First-principles data

crystal; symmetry; system; functional; result; measured
SrSiO3; Pm-3m; -; r²SCAN; incompressibility 229 GPa; bulk modulus 211 GPa (diamond-anvil cell P-V data)
CsAuTe; No. 51; (010) surface plane; r2SCAN+rVV10; surface energy 0.33 J m⁻²; -
BiSc₂O₂; No. 139; compare: mixture; BEEF-vdW; "energy of formation ΔEf at the BEEF-vdW level -2.537 eV/atom; σ(ΔEf) over the BEEF-vdW ensemble 0.220 eV/atom; uncertainty in the energy above the competing-phase mixture 26 meV/atom; share of ensemble functionals that energetically favor it over the mixture of competing phases 17 %"; -
LiTbSe₂; No. 166; (101̄7) surface plane; r²SCAN; surface energy 0.43 J m⁻²; -